First-principles data

| Formula | Symmetry | System | Functional | Remark | Result | lab value |
|---|---|---|---|---|---|---|
| In5NAs4 | R3m, #160 | - | DFT (r2SCAN) | - | mean density of states in a window of roughly ±0.2 eV centred on EF 0.070 states/eV per atom | - |
| OsCoSb4 | P2/m, #10 | - | DFT (PBE) | doubtful | mean density of states in a window of roughly ±0.2 eV centred on EF 0.172 states/eV per atom | - |
| HfZr2Nb2N5 | R3m, #160 | at 4 GPa | DFT (PBE) | - | mean density of states in a window of roughly ±0.2 eV centred on EF 0.356 states/eV per atom | - |
| TiMg | P4/mmm, #123 | - | DFT (LDA) | - | mean density of states in a window of roughly ±0.2 eV centred on EF 1.480 states/eV per atom; average Fermi velocity 2.794 10⁵ m/s; largest atomic spin magnetic moment 0.000 μB | - |
| η-Hf3N2 | R-3m | -1% biaxial strain in the (0001) plane | r2SCAN+rVV10 | - | mean density of states in a window of roughly ±0.2 eV centred on EF 0.261 states/eV per atom | - |
| Ru3Cu | P-6m2, #187 | - | DFT (PBEsol) | - | mean density of states in a window of roughly ±0.2 eV centred on EF 0.721 states/eV per atom; average Fermi velocity 5.136 10⁵ m/s; direction-averaged Drude plasma frequency 6.676 eV; ħω_p,ab 7.274 eV; free-carrier plasma energy in the c direction 5.281 eV; direction-averaged ρλ 6.371 10⁻¹⁶ Ω m² | - |
| TaReS2Se2 | R3m, #160 | - | optB88-vdW | - | mean density of states in a window of roughly ±0.2 eV centred on EF 0.711 states/eV per atom | - |
| CuSn3O4 | P4mm, #99 | at 6 GPa | r2SCAN+rVV10 | - | mean density of states in a window of roughly ±0.2 eV centred on EF 0.201 states/eV per atom | - |
| KNaPbN2 | P-4m2, #115 | -0.75% uniaxial strain along [110] | WC | doubtful | mean density of states in a window of roughly ±0.2 eV centred on EF 0.146 states/eV per atom | - |
| Pd2Ni2SiGe3 | Pm, #6 | -1.5% uniaxial strain along [100] | AM05 | - | mean density of states in a window of roughly ±0.2 eV centred on EF 0.367 states/eV per atom | - |
| Sr2FeWO6 | Fm-3m, #225 | - | DFT (PBEsol) | - | mean density of states in a window of roughly ±0.2 eV centred on EF 0.186 states/eV per atom; spin polarization ratio near the Fermi energy -99.99 %; largest atomic spin magnetic moment 3.623 μB | Sr2FeWO6 (P21/c): ordered moment = 3.86 μB (for Fe, 10 K, neutron powder diffraction) |
| Ti2NbN3 | P-3m1, #164 | +0.8% biaxial strain in the (0001) plane | DFT (PBEsol) | - | mean density of states in a window of roughly ±0.2 eV centred on EF 0.440 states/eV per atom; strain energy per atom 1.889 meV/atom; average of the two in-plane principal stresses (tension taken as positive) 4.145 GPa | - |
| SnWTe4 | P2/m, #10 | at 4 GPa | vdW-DF-C09 | - | mean density of states in a window of roughly ±0.2 eV centred on EF 0.522 states/eV per atom | - |
| Ti3Ru2Al3 | Pmm2, #25 | -1.6% uniaxial strain along [100] | DFT (PBE) | - | mean density of states in a window of roughly ±0.2 eV centred on EF 0.797 states/eV per atom; spin polarization ratio near the Fermi energy -0.31 %; largest atomic spin magnetic moment 0.116 μB; strain energy per atom 1.473 meV/atom; uniaxial stress σ (positive in tension) -1.732 GPa | - |
| 1T-PtSe2 | P-3m1, #164 | -4.5% biaxial strain in the (0001) plane, other dimensions held | LDA+SOC | - | mean density of states in a window of roughly ±0.2 eV centred on EF 0.277 states/eV per atom | - |
| CdIn2SnO6 | P-6m2 | - | r2SCAN+rVV10 | - | mean density of states in a window of roughly ±0.2 eV centred on EF 0.089 states/eV per atom | - |
| GePbCSn | R3m, #160 | - | DFT (LDA) | - | mean density of states in a window of roughly ±0.2 eV centred on EF 0.281 states/eV per atom | - |
| rock-salt LaAs | Fm-3m, #225 | - | optB88-vdW | doubtful | mean density of states in a window of roughly ±0.2 eV centred on EF 0.102 states/eV per atom | - |
| Na2TiWO6 | P4/mmm | - | DFT (LDA) | - | mean density of states in a window of roughly ±0.2 eV centred on EF 0.069 states/eV per atom | - |
| TaTiRe2 | P2/m, #10 | -1.5% biaxial strain in the (001) plane, other dimensions held | DFT (LDA) | - | mean density of states in a window of roughly ±0.2 eV centred on EF 0.504 states/eV per atom | - |
| Ni2PtPd | I4/mmm, #139 | - | PW91 | - | mean density of states in a window of roughly ±0.2 eV centred on EF 1.495 states/eV per atom; average Fermi velocity 2.566 10⁵ m/s; spin polarization ratio near the Fermi energy -65.67 %; largest atomic spin magnetic moment 0.781 μB | - |
| body-centered cubic Nb | - | - | DFT (PBE) | - | mean density of states in a window of roughly ±0.2 eV centred on EF 1.547 states/eV per atom; average Fermi velocity 5.511 10⁵ m/s | - |
| In2AuSb3 | P-3m1, #164 | on the lattice of In2GaSb3 | DFT (LDA) | - | mean density of states in a window of roughly ±0.2 eV centred on EF 0.548 states/eV per atom | - |
| Ga2Se2Te | R-3m, #166 | - | rVV10 | - | mean density of states in a window of roughly ±0.2 eV centred on EF 0.322 states/eV per atom; arithmetic mean of the Voigt and Reuss shear moduli 9.66 GPa; Hill Young's modulus EH 26.73 GPa; C11 88.08 GPa; C12 41.08 GPa; C13 21.98 GPa | - |
| Pb3Si5 | C222 | on the lattice of Pb3Ge5 | DFT (LDA) | - | mean density of states in a window of roughly ±0.2 eV centred on EF 0.468 states/eV per atom | - |
| PtPd2NiSi4 | Pm, #6 | -0.75% biaxial strain in the (001) plane | DFT (PBEsol) | - | mean density of states in a window of roughly ±0.2 eV centred on EF 0.305 states/eV per atom; strain energy per atom 1.316 meV/atom; average of the two in-plane principal stresses (tension taken as positive) -1.986 GPa | - |
| SiGe2C | P-4m2 | - | revPBE | - | mean density of states in a window of roughly ±0.2 eV centred on EF 0.062 states/eV per atom | - |
| GeSiCSn | P3m1 | -0.8% uniaxial strain along [11-20] | DFT (LDA) | - | mean density of states in a window of roughly ±0.2 eV centred on EF 0.043 states/eV per atom; strain energy per atom 0.719 meV/atom; uniaxial stress σ (positive in tension) -1.553 GPa | - |
| FeRu | P4/mmm, #123 | -1% uniaxial strain along [100] | PW91+SOC | doubtful | mean density of states in a window of roughly ±0.2 eV centred on EF 1.343 states/eV per atom; average Fermi velocity 4.419 10⁵ m/s | - |
| CuPt-ordered In0.5Ga0.5Sb | - | - | DFT (PBEsol) | - | mean density of states in a window of roughly ±0.2 eV centred on EF 0.027 states/eV per atom; relative energy vs. the P3m1 polymorph -1.99 meV/atom | - |
| Ga3AlN2As2 | Cmm2 | +2% biaxial strain in the (001) plane | DFT (PBEsol) | doubtful | mean density of states in a window of roughly ±0.2 eV centred on EF 0.099 states/eV per atom | - |
| CoPt3AgCd3 | P4mm, #99 | on the lattice of CoAu3AgCd3 | WC | - | mean density of states in a window of roughly ±0.2 eV centred on EF 0.828 states/eV per atom; spin polarization ratio near the Fermi energy -60.97 %; largest atomic spin magnetic moment 1.740 μB | - |